First-principles data

At the PET-MAD-S 1.6 (machine-learned potential) level, AlNb$_{4}$ (space group I4/m) shows an elastic constant C44 of 53.00 GPa, a Poisson's ratio (Hill average) of 0.364, a longitudinal speed of sound in a polycrystal of 5.053 km/s, a transverse speed of sound in a polycrystal of 2.333 km/s and an elastic Debye temperature of 299.8 K.

At the r²SCAN level, Sr2Y2AgAuSe2Te4 (space group Amm2) shows a volume of 28.9 Å³/atom.

According to r²SCAN, In$_{3}$Ga$_{2}$P$_{3}$As$_{2}$ (space group Imm2) has a volume of 24.5 Å³/atom.

At the r2SCAN+D3(BJ)+SOC level, BaCu$_{2}$Se$_{2}$ (space group I4/mmm) shows a theoretical smallest direct gap of 0.676 eV. In experiments on BaCu2Se2 (Pnma), the band gap is 1.63 eV (diffuse reflectance).

According to GGA-PBEsol, Tl$_{2}$CaF$_{4}$ (space group I4/mmm) (remark: without LO-TO splitting) has a highest zone-center phonon of 422 cm-1.

At the PBEsol+DMFT level, ScSbNi$_{2}$O$_{6}$ (space group R3) (-1.5% (11-20) biaxial strain, out-of-plane dimension fixed) (remark: not the ground state) shows a largest lasting moment of a d shell in the paramagnet of 1.879 μB and a largest instantaneous moment of a d shell of 1.915 μB.

At the Tersoff (force field) level, SiGe3 (space group R3m) (+1.5% biaxial strain in the (0001) plane) shows an energy relative to the unstrained cell of 5.760 meV/atom and a mean in-plane stress, positive in tension of 2.740 GPa.

At the GGA-PBEsol level, YInSSe (space group R3m) shows an elastic Debye temperature of 220.3 K.